First-principles data

formula & space group & case & functional & remark & computed band gap [eV] & lab value \\
\hline
Cd$_{4}$As$_{2}$I$_{3}$ & #205 & on the r2SCAN+rVV10 structure & HLE17 & - & 1.74 & - \\
KAg2PS4 & I-42m & - & HSEsol & - & 2.33 & optical gap = 2.92 eV (at an unstated temperature, from a Tauc plot) \\
Er$_{3}$Al$_{5}$O$_{12}$ garnet & - & - & r2SCAN0 & 4f levels left out & 7.57 & - \\
TbFeO$_{3}$ & #62 & - & PBE & 4f levels left out & 0.58 & - \\
tetragonal CsAuCl$_{3}$ perovskite & #139 & on the r2SCAN+rVV10 structure & B3LYP & - & 1.31 & - \\
Cd$_{2}$SnO$_{4}$ & #55 & on the r2SCAN structure & G0W0 from r2SCAN & - & 2.15 & - \\
LaOBr & #129 & - & r2SCAN+rVV10 & - & 4.18 & optical gap = 5.35 eV (powder, diffuse reflectance edge) \\
BaMnO$_{3}$ & #186 & on the r2SCAN+U structure & PBE0 & - & 4.65 & - \\
ilmenite (FeTiO$_{3}$) & - & on the r2SCAN+U structure & B3LYP & - & 2.74 & - \\
pyrophanite (MnTiO3) & R-3 & on the r2SCAN+U structure & PBEsol-1/2 & - & 2.58 & - \\
In2BP3O12 & P63/m & - & revPBE & - & 3.77 & - \\
β-SrCN$_{2}$ & #166 & on the r2SCAN structure & LC-ωPBE & - & 9.64 & - \\
Na$_{2}$SrGeS$_{4}$ & #161 & on the r2SCAN structure & r2SCAN0 & - & 4.80 & optical gap = 3.8 eV (at an unstated temperature, from the absorption edge) \\
Cs2KMnF6 & Fm-3m & - & MS2 & - & 1.56 & - \\
Zn$_{3}$In$_{2}$S$_{6}$ & #156 & - & revPBE & - & 0.00 & band gap = 2.8 eV (optical absorption) \\
Ba2BiInS5 & Cmc21 & - & r2SCANh & - & 2.39 & band gap = 1.55 eV \\